Simulation summary

- TiFeNiAl (space group F-43m): DFT-LDA net spin moment 0.00 μ_B/atom
- MnHfF6 (space group R-3): rev-vdW-DF2 net spin moment 0.62 μ_B/atom
- Gd2CN2O2 (space group P-3m1): optB88-vdW+U net spin moment 2.00 μ_B/atom
- CrCo2Al (space group I4/mmm): HSE net spin moment 0.75 μ_B/atom; vs experiment: CrCo2Al (Fm-3m): saturation moment per atom = 0.388 μB (ground state)
- Zr2CrAu (space group Fm-3m), lattice fixed to that of Zr2MoAu: HSE12s net spin moment 0.68 μ_B/atom
- 1T-VSe2, sheared by +1.5% between the [1-100] and [11-20] axes: rVV10 net spin moment 0.26 μ_B/atom
- Sr4CoCuAg2N2 (space group I4/mmm): HISS net spin moment 0.17 μ_B/atom
- CsCl-type CoSi, -2.25% (001) biaxial strain: GGA-PBEsol net spin moment 0.23 μ_B/atom
- CoPtSi (space group F-43m), lattice fixed to that of IrPtSi: r2SCAN+SOC net spin moment 0.13 μ_B/atom
- EuCa2Zn2 (space group Cmmm): SOGGA net spin moment 1.51 μ_B/atom
- NbCo3 (space group Fmmm): DFT-LDA net spin moment 0.32 μ_B/atom; vs experiment: NbCo3 (C15, Fd-3m): saturation moment per atom = 0.128 μB
- AuNiO2 (space group R-3m): r²SCAN net spin moment 0.25 μ_B/atom
- Zr2CuPdAl2 (space group C2/m): GGA-PBEsol net spin moment 0.16 μ_B/atom
- MnZrF6 (space group R-3): PBEsol+SOC net spin moment 0.62 μ_B/atom
- Mn2FeGa (space group F-43m): rev-vdW-DF2+SOC (remark: doubtful) net spin moment 0.27 μ_B/atom; vs experiment: Mn2FeGa (tetragonal Heusler (D0_22-type), I4/mmm): saturation moment per atom = 0.1775 μB (5 K, magnetometry)
- H4CuO2Br2 (space group C2/m): AM05+U+SOC (remark: not the ground state) net spin moment 0.11 μ_B/atom